With HSE06@PBE, we obtain for La2Zr2O7 pyrochlore a theoretical widest band gap in the vicinity of the Fermi level of 5.713 eV and a theoretical E_LUMO − E_HOMO of 5.713 eV.
Calculations on Ga(Si) (site 1 of 2) in 4H-SiC [#186] (1-in-16 replacement) with DFT-PBEsol yield a theoretical widest band gap in the vicinity of the Fermi level of 1.834 eV and a theoretical E_LUMO − E_HOMO of 0.000 eV. In the lab, undoped SiC (4H, P63mc) shows a band gap of 3.3 eV (approximate).
Calculations on trigonal Se with PBE+D3(BJ) yield a theoretical widest band gap in the vicinity of the Fermi level of 0.539 eV and a theoretical E_LUMO − E_HOMO of 0.539 eV. When it is measured, the band gap is 1.89 eV (300 K).
With DFT-PBEsol, we obtain for La3AgSiS7 [#173] a theoretical widest band gap in the vicinity of the Fermi level of 1.805 eV and a theoretical E_LUMO − E_HOMO of 1.805 eV.
Calculations on W2S3Se [P3m1] with DFT-HSE06 yield a theoretical widest band gap in the vicinity of the Fermi level of 1.421 eV and a theoretical E_LUMO − E_HOMO of 1.421 eV.
Calculations on a freestanding sheet of MoSe2 with HSEsol yield a theoretical widest band gap in the vicinity of the Fermi level of 2.130 eV and a theoretical E_LUMO − E_HOMO of 2.130 eV.
With DFT-PBEsol, we obtain for O(i)⁰ in TaNbO5 [#25] (28-site supercell) a theoretical widest band gap in the vicinity of the Fermi level of 0.940 eV and a theoretical E_LUMO − E_HOMO of 0.940 eV.
With DFT-r2SCAN, we obtain for InAlO3 [#194] a theoretical widest band gap in the vicinity of the Fermi level of 3.057 eV and a theoretical E_LUMO − E_HOMO of 3.057 eV.
Calculations on Vac(O)⁰ in Bi2O2Se [#139] (25-site supercell) with HSE06@PBE (remark: doubtful: the step to a band edge, which was taken from another method's bands, may not hold here) yield a theoretical widest band gap in the vicinity of the Fermi level of 1.047 eV and a theoretical E_LUMO − E_HOMO of 1.047 eV.
Calculations on NiO [R-3m] with DFT-PBE (remark: doubtful) yield a theoretical widest band gap in the vicinity of the Fermi level of 0.932 eV and a theoretical E_LUMO − E_HOMO of 0.932 eV. Experiment gives it a band gap of 4.0 eV (powder, O K-edge x-ray emission and absorption).
With HSE06@PBE, we obtain for LiGaAsI [#160] a theoretical widest band gap in the vicinity of the Fermi level of 1.226 eV and a theoretical E_LUMO − E_HOMO of 1.226 eV.
Calculations on O(i)⁰ in KInS2 [#166] (28-site supercell) with HSE06@PBE yield a theoretical widest band gap in the vicinity of the Fermi level of 2.735 eV and a theoretical E_LUMO − E_HOMO of 2.735 eV.